| Compound | Symmetry | System | Theory | Remark | Result | experiment |
|---|---|---|---|---|---|---|
| GaAl3N4 | R-3m | +1.5% biaxial strain in the (11-20) plane | MACE-MPA-0 (machine-learned potential) | - | volume 8.9 Å3/atom | - |
| Li3Co2CuO6 | C2/m | - | PBEsol | - | lattice parameter along the a axis 12.48 Å; lattice constant b 2.826 Å; unit-cell parameter c 5.689 Å; ρ_calc 5.059 g/cm³; average nearest-neighbor distance ⟨dNN⟩ 1.939 Å; lattice parameter β (conventional cell) 102.6 deg | - |
| YCd2 | P6/mmm | +4.5% biaxial strain in the (11-20) plane | PET-MAD-S 1.6 (machine-learned potential) | - | volume 25.6 Å3/atom | unstrained YCd2 (P-3m1): volume = 24.09 Å³/atom (diffraction) |
| ZrGa2BaO6 | R32 | - | PBEsol | - | electron band mass 0.62 m_e | - |
| zirconium trisulfide | P2_1/m | (001)-plane biaxial strain: +1% | r2SCAN+D3(BJ) | - | calculated band gap 1.54 eV | unstrained ZrS3 (P21/m): optical gap = 2.0 eV (rounded literature value) |
| Ga3P2As | P3m1 | - | r2SCAN+D3(BJ) | - | low-frequency dielectric constant 11.8 | - |
| La2LiNaSe4 | P4/mmm | - | PBE | - | E_form -1.67 eV atom⁻¹ | - |
| Ru3TiO8 | P2/m | (001)-plane biaxial strain: -3% | GFN1-xTB (tight binding) | - | volume 9.9 Å3/atom | - |
| MgZnSe2 | R-3m | - | LDA | doubtful: the gap is so narrow that the bands may be inverted | electron band mass 0.21 m_e | - |
| B5AlN6 | R3 | - | WC | doubtful: it includes the strain energy of another functional's geometry | E_form -1.18 eV atom⁻¹ | - |
| LuTiSi2O7 | C2/c | - | PBEsol | - | volume 11.8 Å3/atom | - |
| titanium aluminide | Cmcm | - | r2SCAN | - | DOS within ~0.2 eV of EF 0.714 states/eV per atom; average vF 3.591 10⁵ m/s; Tm 1532 K | TiAl (P4/mmm): melting point = 1480 °C |
| Pt2AgNi | R-3m | - | EAM (force field) | - | single-crystal elastic constant C44 40.58 GPa; Poisson's ratio (Hill) 0.370; polycrystalline longitudinal sound velocity 3.995 km s⁻¹; polycrystalline transverse sound velocity 1.817 km s⁻¹; Debye temperature (elastic) 252.3 K | - |
| Pd4Mn3O6F6 | I-43m | - | r2SCAN | - | maximum local spin moment 3.690 μ_B | - |
| Ga2SeS | - | free-standing 2D crystal | PBEsol | doubtful | E_vac − E_CBM 3.83 eV | - |
| Al3P2Sb | Imm2 | - | PBE | - | polycrystalline transverse sound velocity 3.574 km s⁻¹; Debye temperature (elastic) 412.4 K | - |
| CdS | P-6m2 | - | PBE+D3(BJ) | - | total energy per atom referenced to the wurtzite (B4) structure 261.7 meV atom⁻¹ | - |
| SnSi7 | P-43m | - | SevenNet-l3i5 (machine-learned potential) | - | G_Hill 39.42 GPa; Young's modulus (Voigt–Reuss–Hill average) 100.8 GPa; single-crystal elastic constant C11 118.2 GPa; single-crystal elastic constant C12 54.22 GPa; single-crystal elastic constant C44 45.33 GPa | - |
| Mn2ZnSe4 | Fd-3m | - | WC | - | DOS within ~0.4 eV of EF 0.390 states/eV per atom; spin polarisation in the vicinity of the Fermi level 78.97 %; maximum local spin moment 3.848 μ_B | - |
| MnS | P63/mmc | - | LDA (VWN) | doubtful | DOS within ~0.2 eV of EF 0.447 states/eV per atom | - |
| Ge7Si | P3m1 | [11-20] axis strained uniaxially by -1.5% | Tersoff (force field) | - | volume 22.1 Å3/atom | - |
| AgCu4NiSn2 | Pm | - | r2SCAN | - | E_form 0.04 eV atom⁻¹ | - |
| ZrMo2Si2 | I4/mmm | - | SevenNet-l3i5 (machine-learned potential) | - | E_form -0.56 eV atom⁻¹ | - |
| Nb2TaC3 | Cm | keeping the TaNb2N3 lattice | PBE | - | DOS within ~0.2 eV of EF 0.743 states/eV per atom | - |